We ran MACE-MPA-0 (machine-learned potential) on hexagonal SbVBi2I2 [#187] (remark: doubtful: it includes the strain energy of another functional's geometry) and found that its formation energy from the elements is 0.17 eV/atom.

We ran PET-OMat-S (machine-learned potential) on tetragonal WCrO6 [#123] and found that its bulk elastic modulus is 141 GPa.

When orthorhombic AsNbO4 [#33] (+1.6% uniaxial strain along [001]) is calculated with DFT-PBEsol (remark: doubtful), the harmonic average of the effective mass of holes over crystal directions is 4.849 m0.

When In5N2As3 [R3m] is calculated with DFT-r2SCAN, the atomic volume is 22.9 Å³/atom.

We ran r2SCAN+D3(BJ) on wurtzite GaN and found that its formation energy from the elements is -0.66 eV/atom. In the lab, it shows a formation enthalpy of -160 kJ/mol (298 K, thermochemical tables).

When tetragonal CoPtAl2 [#123] is calculated with BLYP (remark: doubtful: it includes the strain energy of another functional's geometry), the formation energy from the elements is -0.75 eV/atom.

We ran EAM (force field) on hcp Au [#194] (+0.5% biaxial strain in the (11-20) plane) and found that its atomic volume is 16.9 Å³/atom. Experimentally, unstrained Au (P63/mmc) has a volume of 17.77 Å³/atom (diffraction).

We ran DFT-PBEsol on FeCo3 [P4/mmm] and found that its ħω_p,c is 6.192 eV, its bulk resistivity × MFP, directional mean is 5.563 10⁻¹⁶ Ω m², its ρ0λ within the basal plane is 5.075 10⁻¹⁶ Ω m² and its ρλ figure of merit for c-axis transport is 6.889 10⁻¹⁶ Ω m².

When Ga5BN4As2 [P3m1] is calculated with PET-MAD-S 1.6 (machine-learned potential), the bulk elastic modulus is 140 GPa.

We ran MACE-MPA-0+D3(BJ) (machine-learned potential) on trigonal ordered W0.5Mo0.5S1.5Te0.5 [#156] and found that its atomic volume is 19.1 Å³/atom.

We ran PET-OMat-S+D3(BJ) (machine-learned potential) on an ultrathin sheet of ordered HfS1.5Se0.5 (+3% uniaxial strain in its plane, at right angles to a shortest lattice vector, other dimensions held) and found that its lowest optical-branch frequency at the BZ center (negative for an imaginary mode) is 48.12 cm-1.

We ran rev-vdW-DF2 on orthorhombic CoSnH3 [#63] (at 4 GPa) and found that its calculated band-gap energy is 0.00 eV.

We ran RPBE+D3 on BaB6 [Pm-3m] and found that its atomic volume is 11.2 Å³/atom. Measurements on it find a volume of 11.11 Å³/atom (diffraction).

When CuPt-ordered GaP0.5As0.5 (-1.5% uniaxial strain along [0001]) is calculated with DFT-PBE (remark: without LO-TO splitting), the top zone-centre optical mode is 346 cm-1.

When an ultrathin sheet of InSe (-0.5% biaxial strain in its plane) is calculated with r2SCAN+D4, the strain energy is 0.477 meV per atom and the avg. in-plane σ2D (tension > 0) is -0.389 N/m.

When a sheet of WMoS3Se is calculated with DFT (LDA) (remark: doubtful), the harmonic average of the effective mass of holes over crystal directions is 3.208 m0.

We ran DFT-PBEsol on hexagonal NiTe (+0.5% biaxial strain in the (0001) plane) and found that its perpendicular strain ε⊥ along the (0001) normal is -0.452 %.

We ran RPBE on Cd2SeTe [P3m1] and found that its formation energy from the elements is -0.55 eV/atom.

When AlNbO4 [Cmmm] is calculated with DFT-PBE, the a-axis lattice constant is 6.432 Å, the lattice constant b is 6.585 Å, the lattice constant c is 2.995 Å, the mass per unit volume is 4.814 g cm⁻³, the mean distance to the closest neighbouring atom is 1.959 Å and the shortest O nearest-neighbour distance is 1.941 Å.

We ran PBEsol+D3(BJ) on alpha-cristobalite GeO2 and found that its atomic volume is 13.9 Å³/atom. When GeO2 (P42/mnm) is measured, the volume is 9.21 Å³/atom (diffraction).

We ran HSE03 on tetragonal La2RuAlO6 [#123] and found that its magnetic moment is 0.10 μ_B/atom.

We ran rev-vdW-DF2 on rhombohedral GeSb2SeTe3 [#160] and found that its a-axis lattice constant is 4.231 Å, its lattice constant c is 39.11 Å, its mass per unit volume is 6.390 g cm⁻³, its mean distance to the closest neighbouring atom is 2.950 Å, its shortest Se nearest-neighbour distance is 2.861 Å and its longest Se bond length in the first coordination shell is 2.861 Å.

We ran PET-OMAD-S (machine-learned potential) on monoclinic K6Si2O7 [#14] (+0.8% uniaxial strain along [010]) and found that its strain energy is 0.197 meV per atom and its longitudinal stress in uniaxial tension (+) or compression (−) is 0.469 GPa.

When monoclinic ordered Ge1.5Si1.5N4 [#6] (+0.75% uniaxial strain along [100]) is calculated with DFT-PBEsol, the longest N bond length in the first coordination shell is 1.853 Å and the ⟨ε⊥⟩ is -0.214 %.